Simulation summary

Formula, Space group, Case, Method, Remark, Result, experiment
scandium iridium germanide Sc₄Ir₇Ge₆, Im3̄m, "W_Sc, 1-in-8 replacement", DFT-HSE06, -, DOS within ~0.4 eV of EF 0.312 states/eV per atom, -
intermetallic Ti₂CoAl₂, I4mm, "V_Al⁰ (12-fold site), relative to the pure elements, supercell of 25 atoms", DFT-HSE06, doubtful: it includes the strain energy of another functional's geometry, defect formation enthalpy ΔHf 3.26 eV, -
NbMoS₂Se₂, P3m1, "Sb_Se (next to 3 Nb), 1-in-8 replacement", r2SCAN+D3(BJ), -, ΔE_sub 1.76 eV, -
In₄SeS, Pm, -, DFT-PBEsol, -, cell volume per atom 24.9 Å3/atom, -
η2-AlCu, C2/m, "Ga_Cu (site 2 of 3), 6.67% Ga doping", DFT (LDA), -, DOS within ~0.4 eV of EF 0.229 states/eV per atom, -
magnesium zirconium titanium oxide MgZrTiO₅, Cm, "V_Zr⁰ (site 2 of 2), 48-atom simulation cell", DFT-r2SCAN, -, net spin magnetization integrated over the cell 4 Bohr magnetons; largest atomic spin magnetic moment 0.675 Bohr magnetons, -
intermetallic Fe₂Al, I4₁/amd, -, DFT-PBEsol, -, unit-cell edge length a 3.566 angstrom; cell length c 22.31 angstrom; density 6.491 g cm⁻³; mean distance to the closest neighbouring atom 2.522 angstrom; min. internuclear distance 2.522 angstrom, -
Sr₈S₂Te₅Se, Immm, -, HSEsol, -, calculated bandgap 2.47 eV, -
intermetallic Mn₂Au₃Al, P4mm, -, DFT-PBEsol, -, DOS within ~0.4 eV of EF 0.573 states/eV per atom; near-EF spin polarization -45.10 %; largest atomic spin magnetic moment 3.934 Bohr magnetons, -
intermetallic Pt₃Ni(100) surface, I4/mmm, 5.7 Å slab, DFT-HSE06, "doubtful: the cells may be in different spin or electronic states, so their differences needn't come from the stated change", DOS within ~0.2 eV of EF 0.431 states/eV per atom; near-EF spin polarization -19.98 %; largest atomic spin magnetic moment 1.511 Bohr magnetons, -
SnGe₂ZnO₄, Pm, -, rVV10, -, bulk modulus 28 GPa, -
yttrium iron iridium silicide YFeIrSi₂, I4̄m2, "Al_Fe, 1-in-5 replacement", DFT-PBEsol, -, DOS within ~0.4 eV of EF 0.532 states/eV per atom, -
Hf₂TiSnTe₅S₃, Pm, -, SOGGA, doubtful: it includes the strain energy of another functional's geometry, formation energy from the elements -0.77 eV atom⁻¹, -
hafnium tin platinum selenide Hf₂Sn₂PtSe₁₀, -, "As_Se (site 3 of 10) in a sheet, 5% As doping", r2SCAN+D3(BJ), doubtful, net spin magnetization integrated over the cell 1 Bohr magnetons, -
LaSF, P4/nmm, "N substituting for S, 1 in 8", DFT (LDA), -, calculated maximum gap around the Fermi energy 0.392 eV; calculated energy gap between occupied and unoccupied states 0.392 eV, "undoped LaSF (tetragonal, PbFCl type, P4/nmm): optical gap 3.0 eV (diffuse reflectance)"
In6Ga2Te3Se3S2, Cm, -, PBEsol+D3, -, calculated bandgap 0.17 eV, -
cubic indium(III) nitride, -, "Zr_In, 3.7% Zr doping", DFT-HSE06, -, calculated maximum gap around the Fermi energy 0.566 eV; calculated energy gap between occupied and unoccupied states 0.000 eV, "undoped InN (zincblende, F-43m): band gap 0.61 eV (direct)"
RaAl2Te4, I422, "Y substituting for Ra, 1 in 4", PBEsol0, -, calculated maximum gap around the Fermi energy 1.737 eV; calculated energy gap between occupied and unoccupied states 0.000 eV, -
Y₈CGe₃Te₄, R3̄m, "V_Te⁰ (site 2 of 2), relative to the pure elements, supercell of 32 atoms", DFT-PBEsol, -, defect formation enthalpy ΔHf 3.60 eV, -
intermetallic YPdGa₂(010) surface, Cmcm, 5.0 Å slab, r2SCAN+D3(BJ), -, DOS within ~0.2 eV of EF 0.653 states/eV per atom, -
MgZn₂S₂Te, Imm2, -, TASK, -, hole effective mass (harmonic mean over directions) 0.621 m_e, -
intermetallic Hf₁₂Al₃Sn, P4/mmm, "Sn_Al⁰ (site 2 of 2), relative to the pure elements, supercell of 32 atoms", DFT-r2SCAN, -, defect formation enthalpy ΔHf -0.02 eV, -
intermetallic ScRhNiZn, F4̄3m, -, DFT (LDA), -, DOS within ~0.4 eV of EF 0.482 states/eV per atom, -
Li₂TeI₆, -, "Li_Te⁰ in a sheet, relative to the pure elements, supercell of 63 atoms", DFT-PBEsol, -, defect formation enthalpy ΔHf 1.02 eV, -
Hf₃TiS₄Se₄, Cm, "ultrathin sheet, 1 layer thick", rVV10, -, formation energy from the elements -1.32 eV atom⁻¹, -
Sc₂SbTe, R3m, -, PET-OMat-S (machine-learned potential), -, formation energy from the elements -1.01 eV atom⁻¹, -
namansilite (NaMnSi₂O₆), -, -, DFT-r2SCAN, -, unit-cell edge length a 9.516 angstrom; cell parameter along the b axis 8.605 angstrom; cell length c 5.367 angstrom; density 3.601 g cm⁻³; mean distance to the closest neighbouring atom 1.716 angstrom; β angle of the conventional unit cell 105.0 degrees, "a = 9.513, b = 8.621, c = 5.354 Å (295 K, on the paper's own axes), density 3.51 g/cm³ (clinopyroxene)"
Li3CdTi4Al4Ga4, Fmm2, -, r2SCAN-L, doubtful: it includes the strain energy of another functional's geometry, excess enthalpy over a mechanical mixture of Pmm2 CdTiAlGa and Pmm2 LiTiAlGa 7.927 meV per atom, -
lanthanum copper fluoride LaCu₂F₆, C2/m, "(110) surface plane, 14.7 Å slab", PET-OMat-S (machine-learned potential), -, surface energy γ 0.27 J m-2, -
Ca2Ir2GaAl, C2/c, "(001) surface, 8.3 Å film", DFT-HSE06, -, DOS within ~0.2 eV of EF 0.446 states/eV per atom, -
calcium nickel zinc silicide Ca₂Ni₃ZnSi₄, P4̄m2, "V_Si⁰ (site 2 of 3), relative to the pure elements, supercell of 30 atoms", DFT-PBEsol, -, defect formation enthalpy ΔHf 2.34 eV, -
intermetallic Sc₄ZrNi₂Bi, Fmmm, "Sn_Bi, 1-in-4 replacement", r2SCAN+SOC, doubtful: it includes the strain energy of another functional's geometry, ΔE_sub -0.08 eV, -